Calculated properties

LaRuGeSi2 (I4mm)
functional: DFT-r2SCAN
net magnetization: 0.00 μB per atom

Pt2In3Al (I-42d)
functional: DFT-PBEsol
net magnetization: 0.00 μB per atom

Ta2Ni3S8 (Pbam)
functional: an optimally tuned hybrid (PBE-based)
tuned short-range Hartree–Fock exchange fraction: 20.2 %
Wannier spread Ω of the orbital used for tuning: 2.39 Å²

NaRuBr3 (R-3)
functional: r2SCAN+rVV10
calculated E_gap: 1.53 eV

YNiGe2 (Cmcm)
functional: DFT-r2SCAN
net magnetization: 0.00 μB per atom

ZrF3 (zirconium(III) fluoride) (P63/mcm)
functional: DFT-r2SCAN
width of the transparency window above the lowest plasmon: 4.08 eV
width of the hyperbolic energy window: 3.34 eV
C* value in CIELAB colour space: 1
CIE 1976 lightness (L*): 66
colour coordinate a*: 0.00
color coordinate b*: 1

NaCd2 (P6/mmm)
functional: phonons alone in r2SCAN, at 300 K
electron λ_mfp (300 K, r2SCAN): 10.6 nm

ZrBeB (I41md)
functional: DFT-PBEsol
ω_log: 35.2 meV
intrinsic London penetration depth: 51 nm
clean-limit coherence length: 286 nm
spread of SC gap Δ(k) over the FS: 22 %
λ × mean-squared phonon energy: 992 meV²

Sr2GaTaO6 (strontium gallium tantalate) (I4/m)
functional: a calculation of effective masses (r2SCAN on HSE06's structure, without spin-orbit coupling)
average hole effective mass: 1.86 mₑ
DOS effective mass of electrons m_de: 3.24 mₑ
lightest principal electron mass: 1.09 mₑ
largest principal value of the conduction-band effective mass tensor: 2.03 mₑ
energy separation to the next conduction band at the CBM: 0.00 eV
m*_DOS,h: 6.54 mₑ

LiMgVO4 (Cmcm)
functional: DFT-r2SCAN
remark: without LO-TO splitting
maximum zone-center phonon frequency (no LO-TO splitting): 919 1/cm

anti-CdCl2-type Cs2O (R-3m)
functional: an optimally tuned hybrid with spin-orbit coupling
calculated E_gap: 2.63 eV
experimental value: band gap 2.0 eV

LiRhGeO4 (Imma)
functional: DFT-r2SCAN
maximum directional lattice thermal conductivity at 300 K from the Boltzmann transport equation with r2SCAN: 29.48 W m-1 K-1
cutoff MFP giving half of the total lattice thermal conductivity at 300 K by the BTE with the r2SCAN meta-GGA: 138.5 nm
directionally averaged lattice thermal conductivity κ_l at 300 K for a monoisotopic composition (Peierls–Boltzmann equation, r2SCAN): 29.47 W m-1 K-1
Γ_4ph/Γ_total of heat-carrying phonons at 300 K (r2SCAN, BTE): 3 %

CsMnBi (P4/nmm)
functional: r2SCAN+rVV10
maximum atomic magnetic moment μ_max: 4.38 μ_B
magnetization: 0.00 T
energy advantage of parallel spin alignment over the best alternative arrangement: -202 meV per magnetic atom
experimental value: ordered moment 4.33 μB (powder, for Mn, 8.5 K, neutron diffraction)

RbIF2 (C2/m)
functional: r2SCAN+rVV10
formation energy from the elements: -2.02 eV/atom

AuAlSe2 (I-42d)
functional: DFT-r2SCAN
net magnetization: 0.00 μB per atom

NaPdH3 (Pm-3m)
functional: DFT-r2SCAN
lowest zone-center optical phonon frequency: 172 1/cm
highest Γ-point phonon frequency without LO–TO splitting: 1377 1/cm

Na8Ni3Ga4 (P-3m1)
functional: r2SCAN+rVV10
fraction of incident solar radiation absorbed by a flat surface: 24 %
plasmonic figure of merit −ε′/ε″ at 555 nm: 1.76
555 nm reflectivity: 70 %
visible light transmittance of a film 10 nm thick: 65 %
variation of reflectance R with polarisation at 555 nm: 1 points
second-largest principal plasma energy ħω_p as a fraction of the largest: 1

NaCaBi (P63/mmc), temperature: 300, doping: 20
functional: a constant relaxation time in r2SCAN with spin-orbit coupling
S (n-type, 10²⁰ cm⁻³, 300 K, constant τ): -63 μV K⁻¹
thermopower at 300 K for hole doping of 10²⁰ cm⁻³ within the constant scattering time approximation: 39 μV K⁻¹

Li5N2H (Imm2)
functional: DFT-r2SCAN
net magnetization: 0.00 μB per atom

Sr3MnN3 (P63/m)
functional: DFT-r2SCAN
crystal density: 4.49 g cm⁻³
energy relative to the most stable decomposition products: -27 meV/atom
cohesive energy E_c: 4.17 eV/atom
DOS at E_F: 0.46 per eV per atom

CuCdTeI (P3m1)
functional: DFT-HSE06
mean atomic volume: 32.6 Å³/atom

GaSnGeP (R3m)
functional: DFT-HSE06
calculated minimum direct band gap: 0.16 eV
crystal density: 4.93 g cm⁻³

AgLaO2 (R-3m)
functional: DFT-r2SCAN
net magnetization: 0.00 μB per atom

double perovskite Ca2ScSbO6
functional: DFT-r2SCAN
high-frequency dielectric constant ε_∞: 3.89
lowest zone-center optical phonon frequency: 115 1/cm
max. Gamma-point phonon frequency (incl. LO/TO splitting): 752 1/cm
mean wavenumber of the polar vibrational modes: 212 1/cm